Simulation summary

SCAN+rVV10 run on Rb2KNF6 (No. 225) finished: volume = 15.4 Å³ per atom
r²SCAN run on Ti4RuAu (No. 123) finished: volume = 16.1 Å³ per atom
HSE06 run on BaAuZn2Ga (No. 107) finished: volume = 22.8 Å³ per atom
r²SCAN run on Zr4Nb5 (No. 164) finished: volume = 20.1 Å³ per atom
HSE06 run on Mn4FeCoAl6 (Amm2) (remark: doubtful) finished: volume = 14.2 Å³ per atom
HSE06+D3 run on hcp Ar (P63/mmc) finished: volume = 42.4 Å³ per atom
PBEsol run on CoSnF6 (No. 87), ferromagnetic (101) planes stacked antiferromagnetically (remark: doubtful: the cells may differ in a second way, such as a distortion that only some of them made, so their differences needn't come from the stated change) finished: volume = 13.6 Å³ per atom [measured: CoSnF6 (R-3): volume 13.65 Å³/atom (diffraction)]
LDA run on LaYBi2 (P4/mmm) finished: volume = 32.0 Å³ per atom
r²SCAN run on Ta3Pb (I-42m), -4.5% biaxial strain in the (110) plane finished: volume = 19.4 Å³ per atom
MACE-MPA-0 (machine-learned potential) run on Fe3Co3Pd2 (No. 99), pressurized to 3 GPa finished: volume = 12.5 Å³ per atom
r²SCAN run on Pt3Au8 (No. 12) finished: volume = 16.9 Å³ per atom
r²SCAN run on Sr2HfO4 (No. 139), pressurized to 15 GPa finished: volume = 13.9 Å³ per atom